DFT results

* intermetallic ZrCuAl₂ in P4/mmm, point defect Ga_Al, sublattice concentration 1/16: r2SCAN substitution energy -0.07 eV
* V3Ag2 in I4/mmm, (110) surface, 6.4 Å film: BEEF-vdW calculated energy gap 0.00 eV
* titanium gallium oxide Ti₃Ga₂O in P4₁32: HSE06 heat of formation -1.29 eV atom⁻¹
* AgZnPS₄ in I4̄: r2SCAN V/N 22.2 Å^3/atom; vs lab value: AgZnPS4 (Pna21): volume = 20.59 Å³/atom (diffraction)
* intermetallic MgScAu₂ in P6₃/mmc: PET-OMAD-S (machine-learned potential) (remark: without LO-TO splitting) highest phonon wavenumber at q = 0 (without LO–TO splitting) 301 cm-1
* ZrP₂O₆F₂ in P3̄m1: vdW-DF2 (remark: doubtful: it relaxed to a cell whose proportions differ from the given one's by over 8%) V/N 13.7 Å^3/atom
* Cu7GaAl4 in P-1, neutral Ga-on-Al antisite (next to 4 Al and 8 Cu), 24-atom cell: r2SCAN electronic DOS in a window of about ±0.4 eV centered on the Fermi energy 0.215 states/eV per atom
* indium gallium aluminum arsenide InGaAlAs₃ in P3m1, neutral point defect Vac_As (next to 3 Al and 1 In), 24 atoms/cell: r2SCAN average outward relaxation of the first-neighbor shell around the defect -0.163 Å, displacement d_max of the most displaced host atom 0.875 Å
* Sr4SiGe3 in Pmm2, Pb substituting for Ge (site 3 of 3), 1 in 12: r2SCAN+SOC electronic DOS in a window of about ±0.4 eV centered on the Fermi energy 0.356 states/eV per atom
* PtNi2 in Cmcm, (010) surface, 11.0 Å film: optB88-vdW magnetization M 0.61 Bohr magnetons per atom
* NaCl-type gallium arsenide: LDA V/N 18.2 Å^3/atom; vs lab value: GaAs (F-43m): volume = 22.59 Å³/atom (diffraction)
* strontium titanium ruthenium oxide Sr₂TiRuO₆ in P4/mmm: OFR2 electronic DOS in a window of about ±0.4 eV centered on the Fermi energy 0.367 states/eV per atom